K₂Hf₃O₆(O₂) in Cmcm
functional: HSE06, of the electrons alone, at long wavelengths
linear birefringence: 0.078
RI: 1.677

Pt4Hf3S14 in R-3
functional: r2SCAN+rVV10
bulk modulus: 43 GPa

YBiV2O8 in I-4
functional: r2SCAN
mean atomic volume: 12 Å3/atom

potassium yttrium copper phosphide (KYCu₂P₂) in P3̄m1
functional: r2SCAN+rVV10
G: 44 GPa
modulus of elasticity: 107 GPa

titanium indium carbide (Ti₅In₂C₃) in R3̄m
functional: PBEsol
mean atomic volume: 14 Å3/atom

tantalum vanadium oxide (TaVO₅) in Cc
functional: r2SCAN+U+rVV10
static εr: 31

Sr4LaPt2 in C2/c
functional: r2SCAN
formation energy from the elements: -0.7 eV atom⁻¹

calcium lutetium tantalum nitride (Ca₂LuTaN₄) in P2/c
functional: HSE06
mean atomic volume: 13 Å3/atom

GaGe₂P in I4̄2d, carriers: electrons
functional: HSE06
smallest vertical energy difference, up to 5 eV, between the electron band and the next band near the conduction band edge in HSE06: 0.01 eV

Ca7O6S in R-3
functional: r2SCAN
net spin moment: 0.0 μB/atom

scandium tungsten oxide (Sc₆WO₁₂) in R3̄
functional: r2SCAN
formation energy from the elements: -3.5 eV atom⁻¹
experiment: formation enthalpy -6577.2 kJ/mol

intermetallic Sc₇Ni₂Ga in P4₂/nmc, wavelength: 633, thickness: 10
functional: r2SCAN
smallest eigenvalue of the plasma frequency tensor: 0.59 eV
second-largest principal plasma energy ħω_p as a fraction of the largest: 1
optical reflectance for 633 nm light: 55 %
−Re(ε)/Im(ε) at a wavelength of 633 nm: 0.07
CIELAB L*: 78
colour coordinate a*: -1

TaOBr3 in I4/mmm
functional: a fit to the RPA's screening (on r2SCAN's bands)
inverse screening radius: 1.09 Å⁻¹

intermetallic CuAuHg in F4̄3m
functional: r2SCAN+rVV10
mass per unit volume: 13.80 g/cm3
signed distance to the hull of all other phases (positive above): 159 meV atom⁻¹
energy of cohesion: 2.77 eV atom⁻¹
density of states at the Fermi energy: 0.30 per eV per atom

platinum titanium oxide (PtTiO₄) in Cmmm, (310)-oriented surface
functional: r2SCAN+U
remark: may be polar
surface energy γ: 1.5 J/m2

Zr₂CN in Fd3̄m
functional: r2SCAN
formation energy from the elements: -1.5 eV atom⁻¹

vanadium tungsten oxide (VW₆O₁₂) in R3, temperature: 300, grain: 50
functional: Boltzmann equation in r2SCAN
remark: without scattering by spins
BTE-calculated mean phonon thermal conductivity κph at 300 K using the r²SCAN functional: 14.20 W m-1 K-1
lowest directional κL at 300 K (r2SCAN, phonon BTE): 11.14 W m-1 K-1
direction-averaged κL (r2SCAN, 300 K, 50 nm grains): 3.6 W m-1 K-1

Rb₃K₃BaHfNb₆O₂₁ in R3
functional: r2SCAN
computed band gap: 2.8 eV

LaOSe in P21/c, (10-1) surface
functional: r2SCAN
surface energy γ: 0.5 J/m2

calcium fluoride in Fm3̄m
functional: PBE0
high-frequency dielectric constant: 2.10
min ω_opt(Γ): 247 cm^-1
highest optical phonon frequency for q → 0 including the nonanalytic term: 469 cm^-1
experiment: electronic permittivity 2.05

Mo3O7F2 in Ama2
functional: r2SCAN
G: 88 GPa
modulus of elasticity: 227 GPa

titanium tungsten nitride (TiW₃N₄) in Pm3̄m, (221)-oriented surface
functional: r2SCAN
remark: perhaps lowered by a distortion
surface energy γ: 0.4 J/m2

TmYO₂(O₂) in Cm
functional: r2SCAN
formation energy from the elements: -3.3 eV atom⁻¹

magnesium tin antimonide (Mg₇Sn₂Sb₂) in Fd3̄m
functional: r2SCAN+rVV10
mean atomic volume: 27 Å3/atom

thallium bismuth oxide (TlBiO₂) in Pm
functional: HSE06 with spin-orbit coupling
HSE06 single-axis weight of the spin polarisation at the bottom of the conduction band: 77 %
HSE06 spin-splitting energy ΔE at the CBM: 187 meV
Eg (HSE06+SOC): 1.47 eV
single-axis spin fraction at the valence band edge in HSE06: 71 %
valence-band-edge spin splitting calculated with HSE06: 109 meV
linear spin-splitting coefficient at the valence band maximum (HSE06): 0.97 eV Å

SiSeS in Pmmn
functional: HSE06
computed minimum vertical gap between the valence and conduction bands: 1.94 eV
computed fundamental gap including spin–orbit effects: 1.48 eV

PdIBr in P4₁2₁2, temperature: 300
functional: r2SCAN
maximum directional lattice thermal conductivity at 300 K from the Boltzmann transport equation with r2SCAN: 0.61 W m-1 K-1
lattice contribution to the thermal conductivity at 300 K (directional average, single isotope per element, r2SCAN + BTE): 0.58 W m-1 K-1
r2SCAN BTE 4ph share of heat-carrying phonon scattering at T = 300 K: 12.8 %
thermal-conductivity-weighted median phonon mean free path at 300 K from r2SCAN BTE calculations: 21.0 nm
κ_lat along the a axis at 300 K from the phonon Boltzmann equation in r2SCAN: 0.56 W m-1 K-1
κph(300 K) parallel to b from the Peierls–Boltzmann equation at the r²SCAN level: 0.56 W m-1 K-1

Cu₈ZnCoTa₆O₂₄ in P1
functional: r2SCAN+U
mean atomic volume: 11 Å3/atom

Ni7O8 in C2/m
functional: r2SCAN+U
bulk modulus: 183 GPa

copper cobalt oxide (CuCoO₂) in P4₂/mmc
functional: r2SCAN+U
mean atomic volume: 11 Å3/atom
experiment: CuCoO2 (R-3m): volume 10.05 Å³/atom (diffraction)

CoGaAl in Pnma, (101) surface, no spin
functional: r2SCAN
WF: 4.1 eV

NbC8 in P6/mmm
functional: PBEsol
bulk modulus: 243 GPa